First-principles data

crystal & symmetry & system & experimental value & method & computed band gap E$_g$ [eV] \\
\hline
In$_3$Al$_5$Sb$_8$ & P3m1 & - & - & HSE06@PBE & 0.88 \\
columbite-type stannic oxide & - & - & SnO2 (Pbcn): band gap 3.74 eV (film, optical transmission) & HSE06@PBE & 3.29 \\
Sc$_5$AlN$_6$ & Cm & - & - & DFT-PBEsol & 0.59 \\
CoZnO$_2$ & Cm & ε$_{biax}$ = -1.5% in the (001) plane & - & DFT-PBEsol & 0.00 \\
Sn$_2$S$_3$Se & P3m1 & pressure: 1 GPa & - & r2SCAN+D3(BJ) & 1.01 \\
cubic perovskite TlGeI$_3$ & - & - & - & GW (G0W0 from PBE) & 0.73 \\
Y$_6$InC$_2$Pb & P4/mmm & - & - & revPBE & 0.00 \\
1T-platinum diselenide & - & pressure: 2 GPa & PtSe2 (1T, P-3m1): band gap 0.62 eV (film, bilayer, scanning tunneling spectroscopy) & DFT-r2SCAN & 0.00 \\